When Cd3Zn2Se4Te (R3m) is calculated with DFT (PBEsol), the calculated band gap Eg is 0.00 eV. We ran PBEsol+SOC on Ga₃MnY₂Zn₄ (#115) and found that its DOS near EF (about ±0.2 eV) is 0.458 states/eV per atom, its largest atomic spin magnetic moment is 3.537 μB and its magnitude of the largest atomic orbital magnetic moment is 0.012 μB. We ran PET-OMat-S (machine-learned potential) on CoFe₂Pd₉ (#123) and found that its volume per atom is 14.6 A^3/atom. In experiments on C2H7NS (Cc), a = 5.187, b = 9.311, c = 8.847 Å (193 K, X-ray diffraction, on the paper's own axes). When C2H7NS (Cc) is calculated with HSE06+D3, the unit-cell edge length a is 5.168 Å, the cell parameter along the c axis is 8.779 Å, the theoretical density is 1.241 g/cm3, the average nearest-neighbour interatomic distance is 1.141 Å, the angle between the a and c axes of the conventional cell is 100.5 deg and the minimum distance from C to its nearest neighbors is 1.091 Å. When Pt₂S₁₀Sn₂V (#164) is calculated with rev-vdW-DF2, the volume per atom is 20.0 A^3/atom. When zinc aluminum selenide (ZnAl₂Se₄) (#166) is calculated with r²SCAN-L, the reciprocal of the direction-averaged inverse hole effective mass is 0.742 m_0. We ran SG4 on Ba₂GaInO₅ (#8) (+1% biaxial strain parallel to (001)) and found that its reciprocal of the direction-averaged inverse hole effective mass is 4.443 m_0, its E_strained − E_unstrained is 1.343 meV per atom and its average in-plane stress (σxx + σyy)/2 (tensile > 0) is 1.486 GPa. When Al₃O₆Sc (#148) is calculated with DFT (PBEsol), the electron effective mass is 0.41 m_0. We ran DFT (PBEsol) on Au₃O₄P (#215) and found that its volume per atom is 14.4 A^3/atom. We ran r2SCAN meta-GGA on ordered Hf₀.₂₅Zr₀.₂₅Ti₀.₅CuSi₂ (#107) ([110]–[001] shear strain: +4.5%) and found that its average nearest-neighbour interatomic distance is 2.479 Å, its minimum distance from Ti to its nearest neighbors is 2.614 Å and its longest Ti bond length in the first coordination shell is 2.951 Å. We ran DFT (PBEsol) on ordered Sn₀.₃Ge₀.₄Si₀.₃ (#44) (-0.75% biaxial strain parallel to (001)) and found that its DOS near EF (about ±0.2 eV) is 0.027 states/eV per atom, its E_strained − E_unstrained is 1.082 meV per atom and its average in-plane stress (σxx + σyy)/2 (tensile > 0) is -0.841 GPa. We ran DFT (PBEsol) on ordered FrNa₀.₅Li₀.₅Te (#115) and found that its elastic-constant Debye temperature TD is 122.7 K. When AgCu₃Pt₂ (#123) is calculated with HSE06 hybrid DFT, the calculated band gap Eg is 0.00 eV. When AuSbSn (#156) is calculated with r2SCAN meta-GGA, the enthalpy of formation is -0.05 eV per atom. We ran DFT (PBEsol) on Nb₂Ru₃Ti₂W (#99) (remark: without LO-TO splitting) and found that its highest phonon wavenumber at q = 0 (without LO–TO splitting) is 344 cm⁻¹. When AgFPbSe (#129) (-1% biaxial strain parallel to (001)) is calculated with DFT (PBEsol), the volume per atom is 19.4 A^3/atom. We ran PBEsol+DMFT on PtCo5Al6 (Cmmm) (at 2 GPa) and found that its maximum long-time d-shell magnetic moment in the paramagnetic phase is 0.307 μB, its maximum instantaneous local moment of a d shell is 1.347 μB and its ratio of the quasiparticle effective mass to the band mass is 1.582. When Ba₂O₆SnTi (#123) (uniaxial strain ε = +1.5% along [001]) is calculated with GW (G0W0 from PBE), the calculated minimum vertical band gap is 3.397 eV. When CoGaNi₂O₆ (#146) (+1% biaxial strain parallel to (0001)) is calculated with r2SCAN meta-GGA, the largest atomic spin magnetic moment is 1.449 μB, the E_strained − E_unstrained is 2.227 meV per atom and the average in-plane stress (σxx + σyy)/2 (tensile > 0) is 4.210 GPa. When Cd₅Mg₂Te₇ (#160) (uniaxial strain ε = -0.8% along [0001]) is calculated with r2SCAN meta-GGA, the volume per atom is 34.7 A^3/atom. We ran r²SCAN+D3(BJ) on ordered Sb₂S₀.₅Se₁.₅Te (#160) and found that its enthalpy of formation is -0.21 eV per atom. We ran DFT-LDA on RbTe (#55) (uniaxial strain ε = +2.4% along [100]) (remark: doubtful) and found that its electron effective mass is 0.87 m_0. We ran r2SCAN meta-GGA on AgNi8In3 (R3m) (at 5 GPa) and found that its unit-cell edge length a is 4.790 Å, its cell parameter along the c axis is 23.46 Å, its theoretical density is 9.854 g/cm3, its average nearest-neighbour interatomic distance is 2.511 Å, its minimum distance from Ag to its nearest neighbors is 2.782 Å and its longest Ag bond length in the first coordination shell is 2.890 Å. When Hf₃P₄ (#12) is calculated with SOGGA11, the enthalpy of formation is -1.24 eV per atom. We ran r²SCAN+D3(BJ) on C₁₀H₆S₂ (#2) (0.5 GPa) and found that its electron effective mass is 1.39 m_0. When CrPd8 (I4/mmm) (spins alternating (001) planes) is calculated with rVV10, the magnetization M is 0.00 μB per atom. We ran GLLB-SC on ordered Mg₀.₅Hg₀.₂₅Zn₀.₂₅Te (#6) and found that its reciprocal of the direction-averaged inverse hole effective mass is 0.219 m_0. We ran HSE06 hybrid DFT on ordered NaMgAs₀.₅P₀.₅ (#115) (remark: doubtful: it includes the strain energy of another functional's geometry) and found that its enthalpy of formation is -0.62 eV per atom. When B5PN2Sb2 (I-4m2) is calculated with DFT (PBEsol), the enthalpy of formation is 0.33 eV per atom. We ran r2SCAN meta-GGA on Pt₆TiY (#123) and found that its enthalpy of formation is -1.01 eV per atom. We ran HSE06@PBE on strontium carbide (SrC₂) (#2) and found that its calculated minimum vertical band gap is 3.835 eV. We ran r2SCAN meta-GGA on CdPb2ZnO4 (Imm2) (at 5 GPa) and found that its volume per atom is 15.9 A^3/atom.